Simulation summary

Compound	Space group	Case	expt.	Theory	Remark	Result
In2AlN3	P-3m1, trigonal	-1.2% uniaxial strain parallel to [0001]	-	PBEsol	-	unit-cell edge length a 3.155 Å; unit-cell parameter c 7.705 Å; crystallographic density Dx 7.465 g/cm3; mean NN distance 2.197 Å; shortest N–neighbor distance in the first coordination shell 2.119 Å; longest N–X distance (X = first-shell neighbor) 2.303 Å
ordered MgSi0.5Ge0.5O3	R3, rhombohedral	-	-	rigid-ion Morse (force field)	-	incompressibility 194 GPa
tetragonal barium peroxide	I4/mmm, tetragonal	-	bulk modulus 105 GPa	PBE+D3	-	incompressibility 68 GPa
B2NP	P3m1, trigonal	at a pressure of 1.5 GPa	-	HSE06	-	calculated Eg 1.24 eV
TaMo2N3	P-62m, hexagonal	-	-	WC	-	average DOS within approximately ±0.2 eV of the Fermi level 0.534 states/eV per atom
zinc-blende indium phosphide	F-43m, cubic	+1.5% isotropic strain within the (111) plane	unstrained InP (F-43m): shear modulus 34.3 GPa (isotropic average of measured elastic constants), Young's modulus 89 GPa, Poisson's ratio 0.292 (isotropic average of measured elastic constants)	PBEsol	-	GH 32.17 GPa; isotropic Young's modulus in the Voigt–Reuss–Hill (VRH) scheme 82.00 GPa; strain energy 4.565 meV per atom; mean in-plane stress (negative in compression) 1.956 GPa; polycrystalline Poisson's ratio ν (Hill average) 0.275
B2 YCu	-	-	a = 3.477 Å (300 K)	PBEsol	-	unit-cell edge length a 3.425 Å; crystallographic density Dx 6.301 g/cm3; mean NN distance 2.966 Å; Cu–neighbour distance averaged over the 8 closest atoms 2.966 Å
B1 strontium telluride	-	-	smallest direct gap 3.6 eV (optical spectroscopy)	r²SCAN+D3(BJ)	-	calculated Eg 2.07 eV
Ti4Al2CN	P-3m1, trigonal	-	Ti2AlC0.5N0.5 (alloy, P63/mmc): resistivity 43 μΩ cm (300 K)	PBEsol	-	electrical resistivity at 300 K 30.0 micro-ohm cm
Nb3Ni	Pm-3m, cubic	-	-	LDA	-	average DOS within approximately ±0.2 eV of the Fermi level 1.382 states/eV per atom; Fermi-surface average of vF 3.567 10⁵ m/s
D022 TiAl3	I4/mmm	-	-	LDA	-	average DOS within approximately ±0.2 eV of the Fermi level 0.435 states/eV per atom; Fermi-surface average of vF 4.586 10⁵ m/s
alpha-lithium aluminate	R-3m, rhombohedral	+3.38% [0001]/[1-100] shear strain	unstrained LiAlO2 (phase not stated): Debye temperature 676 K (calorimetric, low-temperature heat capacity)	PBEsol	-	polycrystalline longitudinal sound velocity 9.238 km/s; transverse elastic wave velocity in the polycrystal 5.611 km/s; θD from the mean sound velocity 920.5 K
LiAg	Pm-3m, cubic	keeping the MgAg lattice	-	WC	doubtful	Fermi-surface average of vF 9.057 10⁵ m/s
anti-NiAs-type niobium nitride	-	-2% isotropic strain within the (0001) plane	unstrained NbN (Fm-3m): band gap 0 eV (a metal, no gap)	PBE	-	calculated Eg 0.00 eV
ordered Mg0.5Zn0.5O	P3m1, trigonal	+1.5% uniaxial strain parallel to [0001]	-	PBEsol	-	average strain perpendicular to the loading direction -0.465 %
TaPt2Al	P4/mmm, tetragonal	-	-	r2SCAN	-	second-order elastic constant C13 221.3 GPa; second-order elastic constant C33 272.3 GPa; second-order elastic constant C44 132.7 GPa; polycrystalline Poisson's ratio ν (Hill average) 0.377; polycrystalline longitudinal sound velocity 4.400 km/s; transverse elastic wave velocity in the polycrystal 1.953 km/s
B2 MgAg	Pm-3m, cubic	keeping the MgHg lattice	-	r2SCAN	-	average DOS within approximately ±0.2 eV of the Fermi level 0.285 states/eV per atom; Fermi-surface average of vF 13.05 10⁵ m/s
ordered CdTe0.5S0.5	Cm, monoclinic	-	-	PBEsol	-	polycrystalline longitudinal sound velocity 3.522 km/s; transverse elastic wave velocity in the polycrystal 1.619 km/s; θD from the mean sound velocity 176.4 K
Ga2AlP2As	Cm, monoclinic	-	-	vdW-DF	-	E_form -0.52 eV/atom
Ti2AlB	P63/mmc, hexagonal	-	-	PBEsol	-	average DOS within approximately ±0.2 eV of the Fermi level 0.696 states/eV per atom; GH 75.32 GPa; isotropic Young's modulus in the Voigt–Reuss–Hill (VRH) scheme 185.9 GPa; second-order elastic constant C11 210.4 GPa; second-order elastic constant C12 82.74 GPa; second-order elastic constant C13 59.21 GPa
zinc-blende ZnSe	F-43m	-	band gap 2.82 eV (zincblende, direct)	HSEsol	-	calculated minimum direct band gap 2.381 eV
ordered Ta0.5Nb0.5Si	P-6m2, hexagonal	-	-	PBEsol	doubtful: the cell is unstable against strain in DFT	second-order elastic constant C11 151.6 GPa; second-order elastic constant C12 172.1 GPa; second-order elastic constant C13 18.83 GPa; second-order elastic constant C33 421.3 GPa; second-order elastic constant C44 19.76 GPa
anti-CdCl2-type cesium oxide	-	at a pressure of 4.5 GPa	Cs2O (R-3m) at ambient pressure: volume 33.10 Å³/atom (diffraction)	PBEsol	-	mean atomic volume 26.8 Å^3/atom
InAl2P2As	I-4m2, tetragonal	-3% isotropic strain within the (001) plane	-	PET-OMAD-S (machine-learned potential)	-	mean atomic volume 22.1 Å^3/atom